Calculations on BaSrTi2O6 (BST 50/50) [Amm2] (+2.4% isotropic strain within the (001) plane) with SevenNet-l3i5+D3(BJ) (machine-learned potential) yield a mean atomic volume of 13.0 Å^3/atom. Calculations on PdCo3 [P-6m2] with LDA (remark: doubtful: it includes the strain energy of another functional's geometry) yield an E_f of 0.10 eV/atom. With revPBE, we obtain for Na4NiPdAs4 [C2/m] a mean density of states in a window of roughly ±0.2 eV centred on EF of 0.166 states/eV per atom. Calculations on CuHFCl [R3m] (+1% isotropic strain within the (0001) plane) with PET-MAD-S 1.6+D3(BJ) (machine-learned potential) yield a mean atomic volume of 17.2 Å^3/atom. Calculations on Al2TeSe [R3m] with PET-OMAD-S+D3(BJ) (machine-learned potential) yield an E_f of -0.37 eV/atom. With vdW-DF, we obtain for LaIr3Si2 [P6/mmm] a calculated E_gap of 0.00 eV. Calculations on ZnLa6GeC2 [P4/mmm] with PBEsol yield a mean atomic volume of 26.4 Å^3/atom. With PET-OMat-S (machine-learned potential), we obtain for Zn5MgO6 [P3m1] a mean atomic volume of 12.4 Å^3/atom. With SevenNet-0 (machine-learned potential), we obtain for Ga4Se3Te3 [Cm] (remark: doubtful: it includes the strain energy of another functional's geometry) an E_f of -0.25 eV/atom. Experimentally, GeS (Pnma) has a formation enthalpy of -0.358 eV/atom (298 K). With rev-vdW-DF2, we obtain for GeS (germanium(II) sulfide) [Cmcm] an E_f of -0.36 eV/atom. With r²SCAN, we obtain for Cs2Au2Br5F [Fmm2] a calculated direct band gap of 1.120 eV. In experiments on Ge3N4 (Fd-3m), the highest zone-centre phonon is 854 cm⁻¹ (polycrystal, Raman). Calculations on γ-Ge3N4 [Fd-3m] with PBE (remark: without LO-TO splitting) yield a maximum zone-center phonon frequency (no LO-TO splitting) of 795 cm^-1. Calculations on MgLa2Ge3Si3 [Amm2] (cell parameters taken from La2AgGe3Si3) with revPBE yield a calculated E_gap of 0.00 eV. With PBEsol, we obtain for SrBaF4 [P4/mmm] a mean atomic volume of 17.8 Å^3/atom. With PET-OMAD-S+D3(BJ) (machine-learned potential), we obtain for GaAlAsSb [R3m] (remark: without LO-TO splitting) a maximum zone-center phonon frequency (no LO-TO splitting) of 336 cm^-1. With PET-OMat-S (machine-learned potential), we obtain for WSMoO9 [P2/m] a lowest ω_opt(Γ) (< 0 if imaginary) of -707.6 cm^-1. Calculations on NiPtIr2Si4 [Amm2] (-2.4% isotropic strain within the (010) plane) with PBEsol yield a calculated E_gap of 0.00 eV. Calculations on GaAuTe2 [P3m1] (+2% isotropic strain within the (0001) plane) with PET-MAD-S 1.6 (machine-learned potential) yield a ΔE vs. the undeformed cell of 7.797 meV per atom and a mean in-plane normal stress in the tension-positive convention of 1.987 GPa. Experimentally, unstrained WS2 (P63/mmc) has a band gap of 1.38 eV. Calculations on WS2 [P63/mmc] (+1% uniaxial strain along [11-20]) with PBEsol yield a calculated E_gap of 0.83 eV. Calculations on TlBiSe2 (thallium bismuth diselenide) [R-3m] (-2.4% isotropic strain within the (0001) plane) with PBEsol yield a mean atomic volume of 28.2 Å^3/atom. Calculations on Pt2SnS6 [P-31m] (+2% isotropic strain within the (0001) plane) with PBE+D3(BJ) yield a calculated E_gap of 0.62 eV. Calculations on Al4As3Sb [Pmm2] ((100)-plane biaxial strain: -2.4%, cell clamped out of plane) with GFN1-xTB (tight binding) (remark: without LO-TO splitting) yield a maximum zone-center phonon frequency (no LO-TO splitting) of 397 cm^-1. In experiments on Zn2La (Imma), a = 4.677, b = 7.615, c = 7.749 Å (diffraction, on the paper's own axes). Calculations on Zn2La [Imma] (+1.6% isotropic strain within the (001) plane) with r²SCAN yield a lattice parameter along the a axis of 4.748 Å, a b of 7.744 Å, a unit cell dimension c of 7.257 Å, a mass per unit volume of 6.713 g cm⁻³, an average nearest-neighbour interatomic distance of 2.769 Å and a shortest center-to-vertex distance in the La coordination polyhedron of 3.150 Å. Calculations on GeSiO4 [P21212] (+2.4% isotropic strain within the (100) plane) with PET-OMAD-S (machine-learned potential) yield a mean atomic volume of 8.7 Å^3/atom. When Cu (Fm-3m) is measured, the longitudinal speed of sound is 5.01 km/s (298 K) and the transverse speed of sound is 2260 m/s (mean value). When Cu (fcc, Fm-3m) is measured, the shear modulus is 44 GPa, the Young's modulus is 120 GPa, the Poisson's ratio is 0.35 (293 K) and the Debye temperature is 320 K (298 K, calorimetric). Calculations on hcp copper with EAM (force field) yield a Voigt–Reuss–Hill shear modulus of 42.55 GPa, a VRH Young's modulus of 115.1 GPa, a Hill-averaged Poisson ratio of 0.352, an aggregate compressional wave velocity VP of 4.587 km s⁻¹, a S-wave velocity of the polycrystalline material of 2.191 km s⁻¹ and a Debye characteristic temperature from elastic data of 321.3 K. Calculations on w-boron nitride (-2% isotropic strain within the (11-20) plane) with PBEsol yield a perpendicular strain ε⊥ along the (11-20) normal of 0.479 %. With MACE-MPA-0 (machine-learned potential), we obtain for AlGa3AsSb3 [P3m1] (-2% isotropic strain within the (10-10) plane) a mean atomic volume of 27.7 Å^3/atom. With LDA, we obtain for zinc-blende chromium monoantimonide [F-43m] a net magnetization of 1.50 μ_B/atom. Experimentally, unstrained PdCo (Fm-3m) has a saturation moment per atom of 1.16 μB (extrapolated to 0 K and infinite field, magnetic induction). Calculations on PdCo [R-3m] (under uniaxial strain of -0.5% in the [0001] direction) with PBEsol yield a net magnetization of 1.08 μ_B/atom. Calculations on RePdSe4 [P3m1] (P = 1.5 GPa) with LDA yield a calculated E_gap of 0.00 eV. With WC, we obtain for LaFeO2S [P4/mmm] a calculated E_gap of 0.00 eV. Calculations on CuK2As [Cmcm] (-2.25% isotropic strain within the (001) plane) with PET-OMAD-S (machine-learned potential) yield a mean atomic volume of 26.3 Å^3/atom.